First-principles data

Formula & Symmetry & Case & Method & Remark & Cell volume per atom [A^3/atom] & observed \\
\hline
Mo1 Nb2 Rh1 Ru4 & P4/mmm & - & DFT-r2SCAN & - & 14.8 & - \\
Mg2Pt6C & Fm-3m & - & SCAN+rVV10 & - & 14.0 & - \\
211 MAX phase Hf$_2$AlC & - & - & SevenNet-0 (machine-learned potential) & - & 16.9 & - \\
Cr1 Ge4 & Im$\bar{3}$m & - & GAM & - & 19.3 & - \\
stannite Cu2ZnSiTe4 & I-42m & -1.5% uniaxial strain along [110] & DFT-HSE06 & doubtful: the cell isn't fully relaxed & 26.4 & - \\
Ga1 La2 Te1 & Cmcm & - & PET-MAD-S 1.6 (machine-learned potential) & - & 31.3 & - \\
Nb1 S4 W1 & Amm2 & - & r2SCAN+D3(BJ) & - & 18.8 & - \\
Hf1 O1 Zr3 & Pm$\bar{3}$m & - & DFT-r2SCAN & - & 18.6 & - \\
Cd2MnS3 & P63mc & - & HISS & not the ground state & 24.3 & - \\
Br6 In2 Ra1 & R3 & - & r2SCAN+D3(BJ)-ATM+SOC & - & 40.3 & - \\
Ge1 Si5 & I$\bar{4}$m2 & at 2 GPa & DFT (LDA) & - & 19.7 & - \\
C1 Si1 Sn2 & P3m1 & -1% uniaxial strain along [0001] & PET-OMat-S (machine-learned potential) & - & 21.9 & - \\
Cu2 Sc1 Y1 & Fm$\bar{3}$m & - & DFT-PBEsol & - & 18.3 & - \\
Cd3 Hg2 Mg1 Se2 Te4 & P1 & - & r2SCAN+D3(BJ) & - & 32.2 & - \\
Al1 Ga2 In1 N6 Sc2 & Pm & - & SevenNet-l3i5 (machine-learned potential) & - & 10.8 & - \\
YScIn2N4 & I4/mmm & at 4 GPa & DFT-r2SCAN & - & 12.6 & - \\
RhPt2 & Immm & - & optB86b-vdW & - & 14.8 & - \\
C6 Si5 Sn1 & P3m1 & - & DFT-r2SCAN & - & 11.2 & - \\
rhombohedral tin telluride & - & - & MS2 & - & 30.9 & SnTe (Fm-3m): volume = 31.11 Å³/atom (diffraction) \\
As1 Sb1 Sr1 & P3m1 & - & SevenNet-l3i5 (machine-learned potential) & doubtful & 31.2 & - \\
Ge1 O6 Se2 & P2$_1$/c & - & MACE-MPA-0+D3(BJ) (machine-learned potential) & doubtful: it relaxed to a cell whose proportions differ from the given one's by over 8% & 14.0 & - \\
As3 Bi1 Sb5 Se3 & Cm & - & DFT-PBEsol & - & 25.0 & - \\
RbNCO & R3m & - & DFT (LDA) & - & 20.7 & - \\
rock-salt MgSe & Fm-3m & +2.4% uniaxial strain along [001] & r2SCAN+D3(BJ) & - & 20.3 & - \\